DFT results

| Compound | Space group | Case | Functional | Remark | Result | lab value |
|---|---|---|---|---|---|---|
| Cd3HgZnSe5 | Cm | - | PBE | - | directionally averaged hole effective mass (harmonic mean) 0.109 m0 | - |
| Er2Fe3CoSi4 | P-4m2 | - | PBE | - | cell volume per atom 15 Å³ per atom | - |
| Ni2In-type magnesium stannide | P63/mmc, no. 194 | - | SevenNet-l3i5 (machine-learned potential) | - | cell volume per atom 23 Å³ per atom | Mg2Sn (Fm-3m): volume 25.73 Å³/atom (diffraction) |
| GeBiInSe4 | I-4m2 | - | MACE-MPA-0 (machine-learned potential) | - | cell volume per atom 27 Å³ per atom | - |
| In3GaSe3S | P3m1, no. 156 | - | PBE+D3(BJ) | - | K0 29 GPa | - |
| ZnLa2P2Te | P-6m2, no. 187 | +1.5% equibiaxial strain in (0001) | PET-MAD-S 1.6 (machine-learned potential) | without LO-TO splitting | highest phonon wavenumber at q = 0 (without LO–TO splitting) 416 cm-1 | - |
| Cd3HgZnS5 (cadmium mercury zinc sulfide) | Cm, no. 8 | - | MACE-MPA-0 (machine-learned potential) | - | cell volume per atom 25 Å³ per atom | - |
| Fe2NiPtB4 (iron nickel platinum boride) | Pm, no. 6 | -1% equibiaxial strain in (001) | PBEsol | - | cell volume per atom 8 Å³ per atom | - |
| In5ScN6 (indium scandium nitride) | P31m, no. 157 | - | PET-OMat-S (machine-learned potential) | - | formation energy per atom -0.3 eV per atom | - |
| WMoN2 (tungsten molybdenum nitride) | P63/mmc, no. 194 | uniaxial strain ∥ [0001]: -0.75% | PBEsol | - | a 2.837 Å; c-axis length 11.34 Å; ρ 12.93 g/cm3; average nearest-neighbor distance ⟨dNN⟩ 2.156 Å; minimum first-shell coordination distance d_min of W 2.188 Å; maximum first-shell bond length around tungsten 2.188 Å | - |
| Co-Ni-Cu compound CoNiCu | P3m1, no. 156 | - | SCAN | - | D(E) averaged from about 0.2 eV below to about 0.2 eV above EF 0.828 states/eV per atom; avg. Fermi velocity vF 3.652 10⁵ m/s; spin polarization ratio near the Fermi energy -65.28 %; max. atomic spin moment ms 1.913 μB | - |
| KLiMnS2 (potassium lithium manganese sulfide) | I-4m2, no. 119 | - | PBEsol | not the ground state | ρ 2.638 g/cm3; average nearest-neighbor distance ⟨dNN⟩ 2.605 Å; a 3.998 Å; c-axis length 13.00 Å; mean bond length between the Li site and its 4 nearest neighbours 2.402 Å | - |
| KYCu2O4 (potassium yttrium copper oxide) | Amm2, no. 38 | - | PBE | - | calculated bandgap energy 0.0 eV | - |
| silica | Pna21, no. 33 | uniaxial strain ∥ [001]: +3.6% | Tersoff (force field) | - | cell volume per atom 16 Å³ per atom | unstrained SiO2 (P3221): volume 12.55 Å³/atom (diffraction) |
| Cd4S3Se | Amm2, no. 38 | uniaxial strain ∥ [010]: +3% | Stillinger-Weber (force field) | - | cell volume per atom 26 Å³ per atom | - |
| MgZnHf2O6 | R3 | +0.5% biaxial strain in the (11-20) plane | PBEsol | - | cell volume per atom 11 Å³ per atom | - |